DFT results

Calculations on the scheelite-type calcium selenate (001) surface (slab thickness = 8.7 Å) with HSE06@PBE yield a computed Eg^dir of 5.571 eV.

With PBE0@PBE, we obtain for a free-standing 2D crystal of molybdenum trioxide-II (P2₁/m, monoclinic) (layer count 3) a computed Eg^dir of 4.899 eV. When MoO3 (orthorhombic alpha-MoO3, Pnma) is measured, the smallest direct gap is 3.2 eV (nanostructure, diffuse reflectance spectroscopy).

With HSE06, we obtain for the orthorhombic In₂AlAs₂Sb (010) surface (Imm2, orthorhombic) (slab thickness = 4.3 Å) a computed Eg^dir of 1.683 eV.

Calculations on a free-standing 2D crystal of monoclinic CuSb₄AlTe₈ (C2/m, monoclinic) (layer count 1) with LDA (remark: doubtful: the gap is so narrow that the bands may be crossed or inverted) yield a computed Eg^dir of 0.338 eV.

With PBE, we obtain for Pb4SSe2Te (C2/m) a computed Eg^dir of 0.392 eV.

Calculations on the trigonal SnSi₃ (112̄0) surface (P3m1, trigonal) (H-capped slab of thickness 6.1 Å) with HSE03 yield a computed Eg^dir of 2.908 eV.

With LDA, we obtain for a free-standing 2D crystal of monoclinic Sb₂SeTe₂ (Cm, monoclinic) (layer count 2) a computed Eg^dir of 0.447 eV. Experimentally, bulk Sb2SeTe2 (alloy, R-3m) has a band gap of 0.38 eV (4.2 K, infrared transmission).

Calculations on a (0001) film of GeO2 (about 10 Å thick, with Se for the outermost O) with LDA (remark: doubtful: the gap is so narrow that the bands may be crossed or inverted) yield a computed Eg^dir of 0.091 eV.

With PBE0@PBE, we obtain for a sheet of Sb2S3 (Pnma) (1 layer) a computed Eg^dir of 2.552 eV. Experiment gives bulk Sb2S3 (Pnma) a smallest direct gap of 1.72 eV (single crystal, optical absorption).

Calculations on a free-standing 2D crystal of alpha-germanium selenide (layer count 4) with PBEsol yield a computed Eg^dir of 0.828 eV. Experimentally, GeSe (Pnma) has a smallest direct gap of 1.52 eV (nanostructure, 4 layers, diffuse reflectance).

With PBE0@PBE, we obtain for a free-standing 2D crystal of monoclinic In₂Sb₂S₃Te₃ (Cm, monoclinic) (layer count 2) a computed Eg^dir of 1.159 eV.

Calculations on a sheet of CdPTe3 (R-3) (2 layers) with HSE06@PBE yield a computed Eg^dir of 1.251 eV.

Calculations on monoclinic Ge₂SiN₄ (P2₁/m, monoclinic) with LDA yield a computed Eg^dir of 3.075 eV.

Calculations on monoclinic SnSSe (C2/m, monoclinic) with PBE0@PBE yield a computed Eg^dir of 2.517 eV.

Calculations on the rhombohedral aluminum carbide (112̄0) surface (R3̄m, rhombohedral) (slab thickness = 8.3 Å) with B3LYP yield a computed Eg^dir of 2.379 eV.

With PBE+D3(BJ), we obtain for the tetragonal Ga₂InPAs₂ (100) surface (I4̄m2, tetragonal) (slab thickness = 8.1 Å) a computed Eg^dir of 1.131 eV.